Within r2SCAN, Co$_6$Ge$_6$Li [P6/mmm, No. 191] is found to have a ΔH$_f$ of -0.12 eV atom⁻¹.
Within r2SCAN, CrSe$_4$Ti$_2$ [C2/m, No. 12] is found to have a volumetric mass density of 5.41 g/cm^3, a formation energy with respect to competing phases of -1 meV atom⁻¹, a cohesive energy E$_c$ of 4.47 eV atom⁻¹ and an electronic density of states at the Fermi level N(E$_F$) of 0.24 per eV per atom.
The (010) surface of CaAl$_2$O$_4$ (monocalcium aluminate) [P2$_1$/m, No. 11] was studied in r²SCAN+rVV10, where its γ$_{surf}$ equals 1.29 J/m².
zircon-type samarium chromate(V) was studied in r2SCAN, where its volumetric mass density equals 5.32 g/cm^3, its formation energy with respect to competing phases equals -18 meV atom⁻¹ and its electronic density of states at the Fermi level N(E$_F$) equals 0.22 per eV per atom.
Within r²SCAN+rVV10, In4As3P [P-43m] is found to have a volumetric mass density of 5.41 g/cm^3, a formation energy with respect to competing phases of 3 meV atom⁻¹ and a cohesive energy E$_c$ of 3.27 eV atom⁻¹.
CoPdSb$_2$ [P$\bar{3}$m1, No. 164] was studied in Meep, on r²SCAN+rVV10, where its wire-grid polarizer extinction ratio at 193 nm equals 15.0 dB and its pass-axis transmittance of the wire grid at 193 nm equals 27 %.
B$_4$Co$_5$Mg$_2$ [Pbam, No. 55] was studied in r²SCAN, quasi-harmonic to first order, where its direction-averaged linear expansion coefficient α$_L$(300 K) computed with the r2SCAN functional equals 9.2 ppm/K, its r²SCAN mean coefficient of linear thermal expansion (CLTE) between 300 and 1000 K equals 10.9 ppm/K, its mode-averaged Grüneisen parameter at room temperature calculated with the r²SCAN functional equals 1.59 and its isochoric temperature derivative of pressure at room temperature from r2SCAN equals 5.53 MPa/K.
Within r²SCAN+rVV10, AlHf$_4$Si(332) [I422, No. 97] is found to have a γ$_{surf}$ of 2.43 J/m².
AsMnNi(210) [Pnma, No. 62] was studied in r2SCAN, where its γ$_{surf}$ equals 0.91 J/m².
BMgNaO$_3$ [C2/c, No. 15] was studied in r²SCAN's bands fitted to HSE06's (with spin-orbit coupling), where its SOC-included HSE06 gap of the input bands equals 5.81 eV.
FeSn$_2$ (iron distannide) [P6$_2$22, No. 180] was studied in r2SCAN, where its modulus of elasticity in shear equals 44 GPa and its elastic modulus (E) equals 110 GPa.
GaLaTe$_2$(101) [P2$_1$/m, No. 11] was studied in r²SCAN+rVV10, where its γ$_{surf}$ equals 0.60 J/m².
As measured, CuCrO2 (R-3m) has a thermal conductivity of 5.5 W/(m K) (polycrystal, 300 K). Within r²SCAN+U, CuCrO2 [R-3m] (remark: without scattering by spins) is found to have a lattice thermal conductivity along the a axis at room temperature from the Boltzmann transport equation with r2SCAN+U of 62.51 W m-1 K-1, a r2SCAN+U phonon thermal conductivity in the b direction at room temperature from the Boltzmann transport equation of 62.51 W m-1 K-1, a lattice thermal conductivity along the c axis at room temperature (BTE, r2SCAN+U) of 74.79 W m-1 K-1, a phonon thermal conductivity κ$_{ph}$ in the direction where it is highest, from the Boltzmann equation with r2SCAN+U at room temperature of 74.79 W m-1 K-1 and a directionally averaged isotopically pure lattice thermal conductivity κ$_{lat}$ at room temperature from the Boltzmann transport equation with r²SCAN+U of 68.80 W m-1 K-1.
Cu2Ga2Se3S [C2] was studied in strained cells' levels (r²SCAN, without spin-orbit coupling), where its conduction-band deformation potential equals 6.9 eV.
Mg$_{23}$Sr$_6$(110) [Fm$\bar{3}$m, No. 225] was studied in r2SCAN, where its γ$_{surf}$ equals 0.69 J/m².
BBaCuO$_5$Tb [P4bm, No. 100] was studied in r²SCAN+U, where its phonon mean free path at 50% cumulative lattice thermal conductivity at room temperature (BTE, r2SCAN+U) equals 14.7 nm and its four-phonon scattering fraction for heat-carrying modes at room temperature from the Boltzmann transport equation with r2SCAN+U equals 12.0 %.
Within r2SCAN, As$_3$Pr$_4$Se [Cmmm, No. 65] is found to have a bulk modulus B$_0$ of 75 GPa.
Lu2MgSe4 [Fd-3m] was studied in Boltzmann equation in r²SCAN+rVV10, where its proportion of κ$_L$ due to wave-like phonon tunnelling at room temperature (Boltzmann equation, r2SCAN) equals 4.00 %, its lattice thermal conductivity anisotropy ratio κ$_{max}$/κ$_{min}$ at room temperature (BTE, r2SCAN) equals 1.00, its smallest principal value of the lattice thermal conductivity tensor at room temperature from the Boltzmann transport equation with r²SCAN equals 5.60 W m-1 K-1, its average frequency-normalised phonon linewidth at room temperature (Boltzmann transport, r2SCAN) equals 1.20 % and its direction-averaged lattice thermal conductivity κ$_L$ at room temperature from dispersion-corrected r2SCAN equals 5.6 W m-1 K-1.
Within r2SCAN, Cr$_4$CuInTe$_8$ [F$\bar{4}$3m, No. 216] is found to have a magnetic moment per atom of 0.85 μB per atom.
Within r²SCAN+rVV10, Mg2CdZn2Te5 [C2] is found to have a static dielectric constant κ of 9.0.
La3CuSiSe7 [P63] was studied in derived from AMSET without the carriers' screening of phonons (r²SCAN's bands fitted to HSE06's, with spin-orbit coupling), and from the phonons' Boltzmann equation (r²SCAN+rVV10), where its maximum n-type thermoelectric figure of merit at 900 K (κ$_L$ scaled from 300 K) equals 0.472.
Sm2TcAl3 [P63/mmc] was studied in r2SCAN, where its electron–phonon coupling constant times mean square phonon energy in r2SCAN equals 117 meV² and its ω$_{log}$ (r2SCAN) equals 14.9 meV.
Within HSE06, BaO3 [Aea2] is found to have a calculated min. direct gap of 4.45 eV and a calculated band gap with SOC of 4.45 eV.
LiRh2Sb [Fm-3m] was studied in r²SCAN+rVV10, where its calculated band-gap energy equals 0.00 eV.
Within r2SCAN, the (110) surface of FeSi2 [Cmce] (no spin) is found to have a γ$_{surf}$ of 1.91 J/m².
Cd$_4$MgTe$_5$ [I$\bar{4}$m2, No. 119] was studied in HSE06, where its calculated min. direct gap equals 1.85 eV.
Experimentally, CdSnAs2 (chalcopyrite, I-42d) has a density of 5.72 g/cm³. CdSnAs$_2$ (cadmium tin arsenide) [P$\bar{4}$m2, No. 115] was studied in r²SCAN+rVV10, where its volumetric mass density equals 5.66 g/cm^3, its cohesive energy E$_c$ equals 2.89 eV atom⁻¹ and its electronic density of states at the Fermi level N(E$_F$) equals 0.013 per eV per atom.
Within r2SCAN, Co$_4$Ti$_3$Zn(11$\bar{2}$0) [R$\bar{3}$m, No. 166] is found to have a work function of 4.38 eV.
Ca$_2$Pt$_2$Zn [Immm, No. 71] was studied in r²SCAN+rVV10, where its modulus of elasticity in shear equals 39 GPa and its elastic modulus (E) equals 102 GPa.
Within r2SCAN, HgSe$_2$Zn [I$\bar{4}$2d, No. 122] is found to have a high-frequency dielectric constant ε$_∞$ (r2SCAN) of 8.96.
Within r²SCANh, O$_{13}$RaZr$_6$ [P$\bar{1}$, No. 2] is found to have a calculated min. direct gap of 5.40 eV, a calculated band gap with SOC of 5.34 eV, a volumetric mass density of 5.80 g/cm^3 and a formation energy with respect to competing phases of 75 meV atom⁻¹.
Within DD-RSH-CAM with spin-orbit coupling, Hf$_3$N$_2$O$_3$ [Cmcm, No. 63] is found to have a calculated energy by which the lowest direct gap exceeds the band gap with the DD-RSH-CAM functional of 0.17 eV.